When orthorhombic LaLu3Se4F4 [Imm2, #44] is calculated with DFT-PBEsol, the static dielectric constant is 23.6. When AlN [F-43m] (at 1.5 GPa) is calculated with DFT-r2SCAN, the calculated smallest direct gap is 4.964 eV. Experiment gives AlN (F-43m) a smallest direct gap of 5.93 eV (film, spectroscopic ellipsometry).